Computed values

## LiMnO2 [Fddd]
RPBE results
calculated E_g (direct): 1.184 eV

## IrCuSbAs [P3m1], on the lattice of CoCuSbAs
DFT (PBEsol) results
electronic DOS in a window of about ±0.2 eV centered on the Fermi energy: 0.571 states/eV per atom
mean Fermi velocity ⟨v_F⟩: 5.784 10⁵ m/s

## gamma-germanium telluride [Pnma], (001)-plane biaxial strain: -1%
r2SCAN+rVV10 results
longest Te bond length in the first coordination shell: 3.137 Å
(001) out-of-plane strain: 0.315 %

## monoclinic ZrTi₂PtSi₄ [Pm], +1.5% strain applied along the [010] axis
DFT (PBE) results
longest Zr bond length in the first coordination shell: 2.717 Å
average lateral strain: -0.630 %

## tetragonal ordered Hf₀.₂₅Zr₀.₇₅O₂ [P4̄m2], +3% equibiaxial strain in (001), other strain components zero
DFT (PBEsol) results
calculated band gap: 3.56 eV

## orthorhombic YNbB₄ [Pmmm]
PET-OMAD-S (machine-learned potential) results
remark: without LO-TO splitting
highest-frequency Γ mode without LO–TO splitting: 815 cm^-1

## hexagonal ZrSiC₂ [P6₃mc]
WC results
V/N: 13.2 Å^3/atom

## Mn2FeNi3 [Cmmm]
DFT (PBE) results
calculated band gap: 0.00 eV

## tetragonal MgSnN₂ (magnesium tin nitride) [P4̄m2]
PET-OMat-S (machine-learned potential) results
remark: without LO-TO splitting
highest-frequency Γ mode without LO–TO splitting: 573 cm^-1

## tetragonal Ti₃Cu₂Al₂ [I4mm], (001)-plane biaxial strain: -3%
r2SCAN meta-GGA results
electronic DOS in a window of about ±0.2 eV centered on the Fermi energy: 0.666 states/eV per atom
ΔE vs. the undeformed cell: 13.93 meV atom⁻¹
mean in-plane stress σ_∥ (positive = tensile): -4.841 GPa

## InAlP2 [R3m], -1.2% uniaxial strain along [11-20]
SevenNet-l3i5 (machine-learned potential) results
ΔE vs. the undeformed cell: 0.989 meV atom⁻¹
uniaxial stress (tension positive): -1.121 GPa

## orthorhombic KNaNiF₄ [Fmm2], (001)-plane biaxial strain: -0.5%
r2SCAN meta-GGA results
longest K bond length in the first coordination shell: 2.784 Å
(001) out-of-plane strain: 0.317 %

## trigonal GeBi₃SbSe₇ [P3m1]
HSE03 results
remark: doubtful: the step to a band edge, which was taken from another method's bands, may not hold here
calculated band gap: 0.42 eV

## Zn7S4Se3 [R3m], +2.4% biaxial strain in the (0001) plane
optB88-vdW results
V/N: 22.6 Å^3/atom

## NbW3 [Ama2]
PET-MAD-S 1.6 (machine-learned potential) results
V/N: 16.7 Å^3/atom

## SnTi3S8 [P-4]
GFN1-xTB (tight binding) results
remark: doubtful: it relaxed to a cell whose proportions differ from the given one's by over 8%
V/N: 21.0 Å^3/atom

## tetragonal ordered Mg₀.₅Cd₀.₂₅Zn₀.₂₅O [P4/mmm], (100)-plane biaxial strain: -1.5%
PW91 results
V/N: 10.9 Å^3/atom

## trigonal ordered Mg₀.₅Zn₀.₅O [P3m1]
DFT (PBE) results
cell length a: 3.279 Å
unit-cell parameter c: 10.54 Å
D_calc: 4.119 g/cm³
average nearest-neighbor distance ⟨d_NN⟩: 1.995 Å
shortest center-to-vertex distance in the O coordination polyhedron: 1.984 Å
longest O bond length in the first coordination shell: 2.011 Å

## monoclinic CdMnPI [Cm], (001)-plane biaxial strain: -1%
DFT (PBEsol) results
remark: doubtful
electronic DOS in a window of about ±0.4 eV centered on the Fermi energy: 0.398 states/eV per atom

## cubic BaTiO3 [Pm-3m], -1.5% biaxial strain in the (001) plane
rigid-ion Morse (force field) results
remark: without LO-TO splitting
highest-frequency Γ mode without LO–TO splitting: 662 cm^-1
observed: unstrained BaTiO3 (tetragonal perovskite, P4mm): highest zone-centre phonon 520 cm⁻¹ (powder, 300 K, Raman spectroscopy)

## ordered SnS₀.₅Se₀.₅, 2D sheet
r2SCAN meta-GGA results
ionization potential: 4.63 eV

## Fe2PtNi [P2/m]
DFT (PBEsol) results
formation enthalpy: -0.05 eV/atom

## TiHfO4 [F-43m]
DFT (PBEsol) results
calculated E_g (direct): 4.056 eV

## LaScTa2O8 [Cm], +1.5% uniaxial strain along [001], other dimensions held
DFT (PBEsol) results
ΔE vs. the undeformed cell: 1.125 meV atom⁻¹
uniaxial stress (tension positive): 2.198 GPa

## cubic ordered Si₀.₈₇₅Ge₀.₁₂₅ [P4̄3m], +2.4% equibiaxial strain in (001), other strain components zero
Tersoff (force field) results
ΔE vs. the undeformed cell: 14.64 meV atom⁻¹
mean in-plane stress σ_∥ (positive = tensile): 4.600 GPa

## monoclinic ordered InP₀.₈₇₅As₀.₁₂₅ [Cm]
MACE-MPA-0+D3(BJ) (machine-learned potential) results
V/N: 26.2 Å^3/atom

## rock-salt silver bromide, (111)-plane biaxial strain: +1%
GFN1-xTB (tight binding) results
calculated band gap: 1.79 eV
observed: unstrained AgBr (Fm-3m): band gap 2.5 eV (powder, UV-vis diffuse reflectance)

## KLiNb2O6 [R32], at 6 GPa
SevenNet-0 (machine-learned potential) results
V/N: 12.0 Å^3/atom

## orthorhombic MoTiS₄ [Cmmm]
GFN1-xTB (tight binding) results
electronic DOS in a window of about ±0.2 eV centered on the Fermi energy: 1.373 states/eV per atom

## monoclinic YNbO₄ (yttrium niobate) [P2/c], Pc starting geometry
DFT (PBE) results
calculated E_g (direct): 3.711 eV
observed: YNbO4 (monoclinic fergusonite, C2/c): band gap 4.55 eV (powder, UV-vis diffuse reflectance)

## rock-salt silver chloride [Fm3̄m]
MACE-MPA-0+D3(BJ) (machine-learned potential) results
V/N: 21.1 Å^3/atom
observed: volume 21.33 Å³/atom (diffraction)

## cubic europium titanate, (110)-plane biaxial strain: -1.2%
SevenNet-0 (machine-learned potential) results
ΔE vs. the undeformed cell: 3.698 meV atom⁻¹
mean in-plane stress σ_∥ (positive = tensile): -4.119 GPa